Calculated properties

Crystal, Symmetry, Method, Cell volume per atom [Å3/atom], lab value
Mg3STe4Zn2, No. 8, HSE06, 29.7, -
Fe2MoPt3, No. 123, r²SCAN, 14.3, -
FrScSe2, P63/mmc, PBEsol, 28.7, -
Cl6NaRb2Rh, No. 164, r²SCAN, 28.0, -
B19 PtV, No. 51, r²SCAN, 14.0, PtV (P4/mmm): volume = 14.08 Å³/atom (diffraction)
BiInSe3, No. 62, HSE06, 28.5, -
CuGeZr, No. 129, r²SCAN, 16.3, -
Pd3Se4, No. 12, PBEsol, 18.9, -
Fe5Co6Al, C2/m, r²SCAN, 11.5, -
Mg4Se5Te3Zn4, No. 1, r²SCAN, 26.8, -
Lu2O7Zr2, No. 12, SevenNet-l3i5+D3(BJ) (machine-learned potential), 15.7, -
Ba2Cu2BiS5, C2/m, PBEsol, 22.6, -